{"compound": "calcium phosphide Ca3P4", "space_group": "Fdd2, no. 43", "method": "DFT (r2SCAN)", "density [g/cm³]": 2.584, "mean distance to the nearest neighbour [Å]": 2.509, "lattice constant a [Å]": 13.70, "lattice constant b [Å]": 16.48, "lattice constant c [Å]": 5.557, "mean distance from the Ca site to its 8 nearest neighbours [Å]": 2.993}
{"compound": "ordered Hf0.75Zr0.25O2", "space_group": "P1, no. 1", "method": "DFT (PBE)", "density [g/cm³]": 8.881, "mean distance to the nearest neighbour [Å]": 2.083, "lattice constant a [Å]": 5.153, "lattice constant b [Å]": 5.204, "lattice constant c [Å]": 5.338, "mean distance from the Hf site to its first shell of neighbours [Å]": 2.130}
{"compound": "Li2Ag4S3", "space_group": "P-3m1", "method": "PBE+D3(BJ)", "density [g/cm³]": 5.800, "mean distance to the nearest neighbour [Å]": 2.537, "lattice constant a [Å]": 3.994, "lattice constant c [Å]": 11.22, "mean distance from the S site to its 6 nearest neighbours [Å]": 2.539}
{"compound": "niobium tungsten sulfide NbW3S8", "space_group": "P63/mmc, no. 194", "method": "PBE+D3(BJ)", "density [g/cm³]": 7.072, "mean distance to the nearest neighbour [Å]": 2.412, "lattice constant a [Å]": 6.395, "lattice constant c [Å]": 11.95}
{"compound": "monoclinic zirconium(IV) oxide", "space_group": "P21/c, no. 14", "method": "DFT (PBEsol)", "density [g/cm³]": 5.856, "mean distance to the nearest neighbour [Å]": 2.084, "lattice constant a [Å]": 5.131, "lattice constant b [Å]": 5.215, "lattice constant c [Å]": 5.298, "β of the conventional cell [°]": 99.59, "experiment": "density 5.83 g/cm³ (monoclinic, theoretical (fully dense)), a = 5.148, b = 5.203, c = 5.316 Å (on the paper's own axes)"}
{"compound": "cubic perovskite sodium metaantimonate", "method": "DFT (LDA)", "density [g/cm³]": 5.472, "lattice constant a [Å]": 3.882, "mean distance from the Sb site to its 6 nearest neighbours [Å]": 1.941, "experiment": "NaSbO3 (R-3): density 4.8 g/cm³ (powder, commercial grade, about 95% pure)"}
{"compound": "zirconium hafnium nitride ZrHfN", "space_group": "Pmn21, no. 31", "method": "DFT (PBE)", "density [g/cm³]": 9.922, "mean distance to the nearest neighbour [Å]": 2.249, "lattice constant a [Å]": 3.274, "lattice constant b [Å]": 5.466, "lattice constant c [Å]": 5.308, "mean distance from the Hf site to its 3 nearest neighbours [Å]": 2.238}
{"compound": "orthorhombic zinc tin nitride", "space_group": "Pna21, no. 33", "method": "DFT (PBE)", "density [g/cm³]": 6.332, "mean distance to the nearest neighbour [Å]": 2.071, "lattice constant a [Å]": 5.905, "lattice constant b [Å]": 6.805, "lattice constant c [Å]": 5.536, "mean distance from the Sn site to its 4 nearest neighbours [Å]": 2.091, "experiment": "ZnSnN2 (Pna21): a = 5.954 Å (film, synchrotron XRD, on the paper's own axes)"}